Simulation summary

In5GaSe6, sheet, +1% biaxial strain in its plane by PBE+rVV10L => theoretical energy band gap 1.50 eV
Ge₂Na₂NiO₆ (Fdd2) by r2SCAN => largest local spin magnetic moment μ_spin 1.670 μ_B
AlC₃Hf₅Si (R3m) by SevenNet-l3i5 (machine-learned potential) => volume 15.6 Å3/atom
SSn, two-dimensional crystal by LDA => electron affinity 3.41 eV
BiC₂V (P6₃mc) by HSE03 => theoretical E_g^dir 0.996 eV
FeNi (Pm-3m) by PBE => density of states within about 0.2 eV of the Fermi energy 1.609 states/eV per atom, mean Fermi speed 2.650 10⁵ m/s, spin polarisation in the vicinity of the Fermi level -79.32 %, largest local spin magnetic moment μ_spin 2.785 μ_B; vs experiment: FeNi (alloy, Fm-3m): ordered moment 2.6 μB (for Fe, neutron diffuse scattering)
NbP₂V (Imm2), -1.5% equibiaxial strain in (001) by revTPSS (remark: doubtful) => density of states within about 0.2 eV of the Fermi energy 0.242 states/eV per atom
NbO₅Ta (Cmmm) by PBE0@PBE => theoretical E_g^dir 3.802 eV
HgZnS2 (Cm), +1.6% biaxial strain in the (001) plane, other dimensions held by GLLB-SC => hole effective mass (harmonic mean over directions) 0.285 m_e
FeMnNiPt (P3m1) by PBEsol (remark: doubtful) => density ρ 12.80 g/cc, average nearest-neighbor distance 2.439 angstrom, cell parameter a 2.592 angstrom, cell parameter along the c axis 8.130 angstrom, average distance from the Pt site to its 12 nearest neighbors 2.623 angstrom
AuBiLi₂ (F-43m) by rSCAN => theoretical energy band gap 0.00 eV
orthorhombic Br₃CsPb, under uniaxial strain of +2% in the [100] direction, other dimensions fixed by r2SCAN => theoretical energy band gap 3.31 eV
Ge2Sc2Te5 (P-3m1) by PBE => hole effective mass (harmonic mean over directions) 0.481 m_e
SrCaHf2O6 (P4/mmm) by LAK (remark: doubtful: it includes the strain energy of another functional's geometry) => ΔH_f -3.67 eV per atom
Ge₃Si₂Sn₅ (Cm), -0.5% equibiaxial strain in (001) by PBE => volume 28.9 Å3/atom
SiSn (Amm2) by PBE => volume 22.2 Å3/atom